Computed values

Within DFT-HSE06, TlVMo3S8 (P-6m2) is found to have a computed Eg of 1.4 eV.
Within DFT-HSE06, α-BiB3O6 (C2) is found to have a computed Eg of 5.1 eV. Experiment gives it a band gap of 4.55 eV (single crystal).
KAlH4 (P4/nbm) was studied in DFT-HSE06, where its computed Eg equals 6.0 eV.
Within DFT-r2SCAN, PbPSe3 (P2_1/c) is found to have a computed Eg of 2.0 eV. In experiments on it, the band gap is 1.88 eV.
rhombohedral KNbO3 (R3m) was studied in DFT-HSE06, where its computed Eg equals 3.7 eV.
Within DFT-HSE06, AuPO4 (C2/c) is found to have a computed Eg of 3.6 eV.
Within DFT-HSE06, TlZnScTe3 (R3m) is found to have a computed Eg of 0.8 eV.
Within an optimally tuned hybrid with spin-orbit coupling, orthorhombic AgInS2 is found to have a computed Eg of 1.9 eV. When it is measured, the band gap is 1.98 eV (300 K, polarized electroreflectance).